Calculated properties

formula & symmetry & method & result & experiment \\
\hline
KSb & P21/c & HSE06 & a-axis lattice constant 7.277 angstrom; b lattice parameter 6.994 angstrom; cell length c 13.526 angstrom; β 115.53 deg & a = 7.156, b = 6.917, c = 13.355 Å (diffraction, on the paper's own axes) \\
CeCo₃B₂ & P6/mmm, #191 & rev-vdW-DF2 & longitudinal acoustic velocity (v_L) 6.61 km/s; shear sound velocity 3.68 km/s; Θ_D 548 K & Debye temperature 278 K (calorimetric, specific heat) \\